Simulation summary

Formula	Space group	System	Functional	Result	experiment
boron phosphate	P1	-2% biaxial strain in the (001) plane	GGA-PBEsol	volume 9.7 Å³/atom	unstrained BPO4 (P3121): volume = 9.48 Å³/atom (diffraction)
SrCaF4	P4/mmm	-	PET-MAD-S 1.6 (machine-learned potential)	volume 14.8 Å³/atom	-
Li2MnF4	Cmmm	-	PBE+U	largest spin moment on one atom 4.567 μB; hole mass (harmonic mean over directions) 4.059 m_e	-
SbFeO3	R3m	-	PBE+U	net moment 0.00 μB/atom	-